[r2SCAN] Ti2HfC [No. 194]: density of states within about 0.2 eV of the Fermi level = 0.600 states/eV per atom
[r2SCAN] SnSi5C4Ge2 [No. 156]: lowest optical phonon at the zone centre (negative if imaginary) = 56.03 cm⁻¹
[LDA] palladium monogermanide [No. 198], at a pressure of 10 GPa: volume = 14.3 Å³/atom; vs measured: PdGe (Pnma) at ambient pressure: volume 15.75 Å³/atom (diffraction)
[HSE06] MgSbSe2I [No. 12]: calculated band gap = 1.91 eV